W2MoO9 (Cmmm), +3.6% biaxial strain in the (001) plane, other dimensions held; PET-OMat-S (machine-learned potential); ΔE vs. the undeformed cell 50.06 meV atom⁻¹; mean in-plane stress (negative in compression) 13.33 GPa
Bi₄CrMo (C2), +2% uniaxial strain along [001]; GGA-PBEsol; density of electronic states g(E) within roughly 0.4 eV on either side of the Fermi level 0.802 states/eV per atom; maximum local spin moment 3.087 μB; ΔE vs. the undeformed cell 2.728 meV atom⁻¹; tension-positive uniaxial stress 1.824 GPa
tetragonal tin(IV) oxide (SnO$_2$) (P4$_2$/nmc, #137); BLYP; calculated band gap E$_g$ 0.20 eV [experimental value: SnO2 (rutile, P42/mnm): band gap = 3.8 eV (powder, UV-vis-NIR diffuse reflectance)]
monoclinic platinum diphosphide (PtP$_2$) (C2/c, #15); GGA-PBEsol; average volume per atom 16.5 Å³/atom [experimental value: PtP2 (Pa-3): volume = 15.40 Å³/atom (diffraction)]
tetragonal MoNi (P4/mmm, #123); r²SCAN+rVV10; formation energy 0.06 eV atom⁻¹
cadmium diiodide (CdI$_2$), nanosheet, +4% in-plane biaxial strain; HSEsol; EA 3.68 eV
YAlO3 (R-3c); r²SCAN (remark: without LO-TO splitting); top zone-centre optical mode 780 cm⁻¹
monoclinic TiPt$_2$NiSi$_4$ (Pm, #6), (010) biaxial strain, ε = -1%; GGA-PBE; density of electronic states g(E) within roughly 0.2 eV on either side of the Fermi level 0.559 states/eV per atom; ΔE vs. the undeformed cell 1.623 meV atom⁻¹; mean in-plane stress (negative in compression) -1.904 GPa
monoclinic BaPbSn$_2$S$_4$ (C2/m, #12); GGA-PBEsol; average volume per atom 26.5 Å³/atom
Fe14CoNi (Cmmm), +2% biaxial strain in the (001) plane; EAM (force field); ΔE vs. the undeformed cell 8.974 meV atom⁻¹; mean in-plane stress (negative in compression) 5.885 GPa
36R-zinc monosulfide; PET-OMat-S (machine-learned potential); average volume per atom 20.2 Å³/atom [experimental value: ZnS (4-layer polytype, P63mc): volume = 19.81 Å³/atom (diffraction)]
wurtzite magnesium telluride; PET-OMat-S (machine-learned potential); isotropic shear modulus μ (Hill approximation) 11.84 GPa; VRH-averaged elastic modulus E 31.75 GPa; elastic constant C$_{11}$ 50.74 GPa; elastic constant C$_{12}$ 28.32 GPa; elastic constant C$_{13}$ 21.51 GPa; elastic constant C$_{33}$ 55.04 GPa
tetragonal KLaHf$_2$S$_6$ (P4/mmm, #123); revPBE (remark: doubtful: the cell is unstable against strain in DFT); elastic constant C$_{44}$ 21.44 GPa; Hill-averaged Poisson ratio 0.302; longitudinal acoustic velocity (polycrystalline average) 4.897 km s⁻¹; shear sound speed (polycrystalline) 2.609 km s⁻¹; θ$_D$^el 296.9 K
orthorhombic RuCo$_2$Ni$_3$Si$_3$ (Amm2, #38), keeping the RuPd$_2$Ni$_3$Si$_3$ lattice; GGA-PBEsol; density of electronic states g(E) within roughly 0.2 eV on either side of the Fermi level 0.817 states/eV per atom; DOS spin polarization near E$_F$ -25.24 %; maximum local spin moment 0.678 μB
cubic TaCd$_3$ (Pm$\bar{3}$m, #221), (001) biaxial strain, ε = -0.5%; r²SCAN; volumetric mass density 11.15 g/cc; mean nearest-neighbor separation 3.000 angstrom; d$_{min}$(Cd–first shell) 3.000 angstrom; distance from Cd to its farthest first-shell neighbor 3.015 angstrom; ε$_{zz}$ (z normal to the (001) plane) 0.525 %
caesium silver bismuth chloride double perovskite (Fm$\bar{3}$m, #225), (111) biaxial strain, ε = -2.4%; DFT-LDA; m$_h$* (harmonic average over directions) 0.326 mₑ; ΔE vs. the undeformed cell 4.430 meV atom⁻¹; mean in-plane stress (negative in compression) -1.030 GPa